Calculated properties

1. Al$_{5}$P$_{2}$As$_{3}$ (space group R3m, #160): WC electron band mass 0.32 m_e
2. InGa$_{3}$Al$_{2}$Sb$_{6}$ (space group P3m1, #156): MACE-MPA-0 (machine-learned potential) formation energy per atom -0.15 eV per atom
3. PbCdSn2S4 (space group C2/m), -1.5% biaxial strain in the (100) plane: PBEsol cell volume per atom 23.1 Å³ per atom
4. BaSrHfNbO6 (space group F-43m): r2SCAN a 8.204 Å, ρ$_{calc}$ 7.124 g/cc, mean nearest-neighbour (NN) spacing 2.208 Å
5. InAlNSb (space group P3m1, #156): r2SCAN (remark: without LO-TO splitting) highest phonon wavenumber at q = 0 (without LO–TO splitting) 679 1/cm
6. TaNb$_{3}$N$_{4}$ (space group R$\bar{3}$m, #166), at 8 GPa: PBE volume strain ε$_{V}$ -2.409 %
7. cubic cesium lead bromide (space group Pm$\bar{3}$m, #221), [001]–[110] shear strain: +2.25%: PBE+SOC hole effective mass (harmonic mean over directions) 0.118 m_e, E$_{strained}$ − E$_{unstrained}$ 0.281 meV per atom, shear stress 0.092 GPa; vs measured: unstrained CsPbBr3 (Pnma): hole mass 0.24 m_e (single crystal, angle-resolved photoelectron spectroscopy)
8. BaGdSi4 (space group Immm): PBEsol maximum first-shell Gd–neighbour separation r$_{max}$ 3.101 Å
9. WZ aluminum arsenide: LDA θ$_{D}$ from the mean sound velocity 389.3 K; vs measured: AlAs (F-43m): Debye temperature 416 K (single crystal)
10. Sr$_{2}$ZrMnO$_{6}$ (space group P4/mmm, #123): CHGNet 0.3.0 (machine-learned potential) cell volume per atom 13.3 Å³ per atom
11. GaAl$_{2}$N$_{3}$ (space group P3m1, #156), [11$\bar{2}$0]–[1$\bar{1}$00] shear strain: +3%: PBEsol theoretical minimum direct band gap 2.835 eV; vs measured: GaAl2N3 (alloy, P63mc): band gap 4.87 eV (film, optical transmittance and reflectance)
12. rutile-type silica, uniaxial strain ∥ [110]: +2.4%: PBEsol (remark: without LO-TO splitting) highest phonon wavenumber at q = 0 (without LO–TO splitting) 904 1/cm; vs measured: unstrained SiO2 (rutile (stishovite), P42/mnm): highest zone-centre phonon 967 cm⁻¹ (Raman scattering)